Q: What does r2SCAN give for BaNb₂V₂O₁₁ [R3̄m]?
A: The bulk modulus is 92 GPa.

Q: What does r2SCAN+rVV10 give for GdSbTe₃ [R3m]?
A: The bulk modulus is 31 GPa.

Task: estimate the PBEsol result for Ba₂ZnTeO₆ [Fm3̄m].
Answer: bulk modulus 131 GPa
When Ba2ZnTeO6 (12-layer polytype, R-3m) is measured, the bulk modulus is 108 GPa (powder, synchrotron X-ray diffraction in a diamond anvil cell with neon).

Q: What does r2SCAN give for Ag2ZnGeSe4 [I-4]?
A: The bulk modulus is 56 GPa.

Task: estimate the r2SCAN+rVV10 result for Zr₄TaN₄ [I4/m].
Answer: bulk modulus 249 GPa

Task: estimate the r2SCAN+rVV10 result for NiAuBi₂ [P3̄m1].
Answer: bulk modulus 95 GPa

Q: What does r2SCAN give for Be₂SnGeAs₄ [I4̄]?
A: The bulk modulus is 72 GPa.

Q: What does PBEsol give for Ti₃Ir₃Al₂ [R3m]?
A: The bulk modulus is 210 GPa.

Q: What does r2SCAN+rVV10 give for Ca₂Zn₅Ge [P2₁/m]?
A: The bulk modulus is 64 GPa.

Task: estimate the r2SCAN+rVV10 result for PdPtBi₂ [P3̄m1].
Answer: bulk modulus 114 GPa

Task: estimate the r2SCAN+rVV10 result for 1T-NiTe₂ [P3̄m1].
Answer: bulk modulus 55 GPa
In the lab, it shows a bulk modulus of 53.3 GPa (synchrotron powder XRD at room temperature).

Q: What does r2SCAN+rVV10 give for Ti3Re2Ag [P4/mmm]?
A: The bulk modulus is 178 GPa.

Q: What does r2SCAN+rVV10 give for Sc₅Sb₂Se [Pnma]?
A: The bulk modulus is 85 GPa.

Q: What does r2SCAN+rVV10 give for Sc₅Sb₄Te [I4/m]?
A: The bulk modulus is 72 GPa.

Q: What does r2SCAN give for Gd8Ga7BO24 [P-1]?
A: The bulk modulus is 146 GPa.

Task: estimate the r2SCAN result for Sc7MoB24O48 [P1].
Answer: bulk modulus 44 GPa

Task: estimate the r2SCAN+rVV10 result for Sc₂SnO [P6₃/mmc].
Answer: bulk modulus 116 GPa

Q: What does r2SCAN+rVV10 give for Ti₃Mo₂Si₃ [P6₃/mcm]?
A: The bulk modulus is 190 GPa.

Task: estimate the r2SCAN result for Sc₁₆RuAl₄₇ [I4/mmm].
Answer: bulk modulus 95 GPa

Task: estimate the r2SCAN+rVV10 result for La₂Ni₂Te [P6₃/mmc].
Answer: bulk modulus 74 GPa

Task: estimate the r2SCAN result for MgAlSi [Pnma].
Answer: bulk modulus 74 GPa

Task: estimate the r2SCAN result for SmCuSn [P6₃mc].
Answer: bulk modulus 81 GPa

Q: What does r2SCAN give for BaTbAgTe3 [Cmcm]?
A: The bulk modulus is 38 GPa.

Task: estimate the r2SCAN result for Ti2ZnN [Cmcm].
Answer: bulk modulus 164 GPa

Q: What does r2SCAN give for Ba₃Ga₂N₄ [Pnna]?
A: The bulk modulus is 80 GPa.

Q: What does r2SCAN give for PbPd2O4 [I41/a]?
A: The bulk modulus is 127 GPa.

Q: What does r2SCAN+rVV10 give for HfZr₃ [P6₃/mmc]?
A: The bulk modulus is 101 GPa.

Q: What does r2SCAN give for Re₃Ni [P6₃/mmc]?
A: The bulk modulus is 357 GPa.

Q: What does r2SCAN give for CaNi₂O₄ [Cmcm]?
A: The bulk modulus is 183 GPa.

Task: estimate the r2SCAN+rVV10 result for GdBiSe₃ [R3m].
Answer: bulk modulus 34 GPa

Task: estimate the r2SCAN result for Nb₁₈CrGa₁₁ [C2].
Answer: bulk modulus 175 GPa

Q: What does r2SCAN give for Na₄CrO₄ [P1̄]?
A: The bulk modulus is 60 GPa.